First-principles data

ZnTa2O6 [P42/mnm] was studied in DFT-r2SCAN, where its calculated band gap equals 3.39 eV. In experiments on ZnTa2O6 (Pbcn), the band gap is 4.36 eV.
V(Ta)⁰ in AlPt9Ta2 [P4/mmm, no. 123] (24-atom supercell, referenced to the pure elements) was studied in DFT-r2SCAN, where its defect formation energy equals 1.67 eV.
RhCuLi2O4 [P2/m, no. 10] was studied in DFT-r2SCAN, where its lattice constant a equals 5.330 Å, its lattice constant b equals 2.807 Å and its lattice constant c equals 5.591 Å.
A (10-10) slab of In2Hf4BN [P-3m1, no. 164] (film thickness 14.4 Å) was studied in DFT-r2SCAN, where its density of states within about 0.2 eV of the Fermi level equals 0.502 states/eV per atom.
Within MS0, Sc(Ca) in Rh2CaSrGe2 [P4mm, no. 99] (sublattice concentration 1/4) (remark: doubtful: it includes the strain energy of another functional's geometry) is found to have a substitution energy of -0.30 eV.
As(Ga)⁰ (site 2 of 6) in AlGa6P4As3 [Imm2, no. 44] (28-atom supercell, referenced to the pure elements) was studied in SevenNet-0 (machine-learned potential), where its defect formation energy equals 1.25 eV.
Al3InB2As6 [P1, no. 1] was studied in HSEsol, where its calculated widest gap near the Fermi level equals 0.648 eV and its calculated gap between filled and empty levels equals 0.648 eV.
Within DFT-r2SCAN, Zr2TeSe3 [Cm] is found to have a bulk modulus of 42 GPa.
Within DFT-PBEsol, AuMgSr [Pnma, no. 62] is found to have a bulk modulus of 46 GPa.
Pb substituting for Ga in In3GaSe4 [P3m1] (1 in 4) was studied in rev-vdW-DF2 (remark: doubtful: the moment doesn't fit the electron count, so bands are partly filled on this k-mesh), where its net spin moment of the cell equals 0.556 μB and its largest spin moment on one atom equals 0.074 μB.
Mo(Ca) in SnCa2O4 [Pbam, no. 55] (sublattice concentration 1/8) was studied in DFT-PBEsol, where its substitution energy equals 6.26 eV.
Within WC, a (101) slab of InTe [I4/mcm, no. 140] (film thickness 5.4 Å) is found to have a calculated smallest direct gap of 0.548 eV. When bulk InTe (I4/mcm) is measured, the band gap is 0.22 eV (polycrystal, optical absorption).
Within DFT-r2SCAN, Mg4Te3SO16 [P-43m, no. 215] (remark: doubtful: the cell and its end members may not have kept one structure) is found to have an energy of mixing from MgSO4 and MgTeO4 in the F-43m structure of 9.859 meV/atom.
Within PET-OMAD-S (machine-learned potential), Ag [Im-3m, no. 229] is found to have an elastic constant C11 of 107.6 GPa, an elastic constant C12 of 116.0 GPa and an elastic constant C44 of 67.19 GPa.
Within BEEF-vdW, a (110) slab of MoNb8 [I4/mmm, no. 139] (film thickness 13.8 Å) is found to have a work function of 4.68 eV.
Within BEEF-vdW, a (11-20) slab of Ga4BAs4Sb [R3m, no. 160] (film thickness 5.9 Å) is found to have a calculated smallest direct gap of 0.283 eV.
Within MACE-MPA-0 (machine-learned potential), CuAu8 [I4/mmm, no. 139] (remark: without LO-TO splitting) is found to have a top optical phonon of 128 cm⁻¹.
A (100) slab of TiZrSi [P4/nmm, no. 129] (film thickness 9.4 Å) was studied in DFT-r2SCAN, where its surface energy equals 2.30 J/m².
A film with its surfaces parallel to the (0001) planes of Co3Ti (roughly 8 Å in thickness, outermost Ti sites occupied by Pt) was studied in PBEsol+DMFT, where its largest lasting moment of a d shell in the paramagnet equals 0.803 μB, its largest instantaneous moment of a d shell equals 1.633 μB and its mass enhancement of the quasiparticles equals 2.046.
Lu(U) in ZnNi4U [F-43m, no. 216] (sublattice concentration 1/4) was studied in r2SCAN+SOC, where its substitution energy equals -0.84 eV.
Ni9Nb3Ti2Zr [P1, no. 1] was studied in DFT-HSE06 (remark: doubtful: it includes the strain energy of another functional's geometry), where its energy of mixing from Ti2Nb4Ni9 and Zr4Ti2Ni9 in the Cm structure equals 8.241 meV/atom.
The (001) surface of HfZr2 [Cmcm] (12.7 Å film) was studied in GAM, where its work function equals 4.12 eV.
Within DFT (LDA), a two-dimensional (2D) nanosheet of YTeBr [Pmmn, no. 59] (1 layer thick) is found to have an electron affinity of 4.33 eV.
SnY2C [P6_3/mmc, no. 194] was studied in DFT-PBEsol, where its energy of formation equals -0.61 eV per atom.
Within DFT-r2SCAN, a film with its surfaces parallel to the (001) planes of GdP (roughly 8 Å in thickness, outermost Gd sites occupied by La) is found to have a net moment of 1.16 μB per atom.
CoTe [P4/nmm, no. 129] was studied in DFT (LDA), where its density of states within about 0.4 eV of the Fermi level equals 0.965 states/eV per atom.
Within DFT (LDA), Re2Hf13Te10 [P1, no. 1] (dopants close together) (remark: doubtful: it includes the strain energy of another functional's geometry) is found to have an interaction energy of the pair (negative for attraction) of 1.566 eV.
A (001) slab of Mo2W3Ge2Si8 [C2/m, no. 12] (film thickness 11.4 Å) was studied in DFT-r2SCAN, where its density of states within about 0.2 eV of the Fermi level equals 0.433 states/eV per atom.
Within PET-OMat-S (machine-learned potential), Sr2Ca2SiGe3N4 [Pm] is found to have an elastic Debye temperature of 383.5 K.
Within DFT-r2SCAN, a (0001) slab of CuPt2 [P6_3/mmc, no. 194] (film thickness 13.2 Å) is found to have a surface energy of 1.11 J/m².
CuMoTi6 [I4/mmm, no. 139] was studied in DFT (LDA), where its density of states within about 0.2 eV of the Fermi level equals 1.238 states/eV per atom.
In3Rh2La3 [P-62m, no. 189] was studied in DFT-r2SCAN, where its volume equals 25.7 Å³ per atom.